potassium tetrafluoroaurate (space group Cc); r2SCAN; atomic volume: 20.6 A^3/atom [experiment: KAuF4 (I4/mcm): volume = 17.01 Å³/atom (diffraction)]
Sc4AsP2 (space group R-3m); r2SCAN; atomic volume: 20.8 A^3/atom
nickel hydride (space group Fm-3m); r2SCAN; atomic volume: 6.2 A^3/atom
ZrCCl8 (space group P-1); r2SCAN+rVV10; atomic volume: 26.5 A^3/atom
AgAuI2 (space group I-42d); r2SCAN+rVV10; atomic volume: 33.7 A^3/atom
CaMgGe (space group Pnma); HSE06; atomic volume: 23.3 A^3/atom
Na2LuYO4 (space group C2/c); HSE06; atomic volume: 13.2 A^3/atom
Li2CoW2O8 (space group P-1); r2SCAN+U; atomic volume: 10.4 A^3/atom [experiment: volume = 10.49 Å³/atom (diffraction)]
Ba2IBrF2 (space group Pmma); HSEsol; atomic volume: 26.4 A^3/atom
Na3Tl5S8 (space group P422); r2SCAN; atomic volume: 24.2 A^3/atom
LuCu5S4 (space group P-1), NSP calculation; PBE; atomic volume: 16.9 A^3/atom
NiCo2O6 (space group P-31m); r2SCAN; atomic volume: 10.2 A^3/atom
NaLiV2Cl6 (space group R3); r2SCAN; atomic volume: 21.1 A^3/atom
FeOsO4 (space group I41md); r2SCANh; atomic volume: 10.5 A^3/atom
Tl4SiS4 (space group Cc); HSEsol; atomic volume: 27.3 A^3/atom
YMgAu (space group P-62m); PBE; atomic volume: 22.9 A^3/atom
PdTeCl (space group C2/m); r2SCAN+rVV10; atomic volume: 27.1 A^3/atom
simple cubic phosphorus; r2SCAN+rVV10; atomic volume: 14.4 A^3/atom [experiment: P (Cmce): volume = 19.03 Å³/atom (293 K, diffraction)]
Hf4Ta2O13 (space group P1); HSE06; atomic volume: 10.5 A^3/atom
YNi12Si6 (space group R-3m); PBE; atomic volume: 12.7 A^3/atom
CsKCd2F6 (space group R32); r2SCAN+rVV10; atomic volume: 17.0 A^3/atom
defect stannite HgIn2Te4; r2SCAN+rVV10; atomic volume: 35.0 A^3/atom [experiment: HgIn2Te4 (I-4): volume = 33.81 Å³/atom (diffraction)]
Ba2FeSnO6 (space group P4/mmm); r2SCAN; atomic volume: 13.2 A^3/atom
LaBe3As3 (space group P63/mmc); r2SCAN+rVV10; atomic volume: 18.7 A^3/atom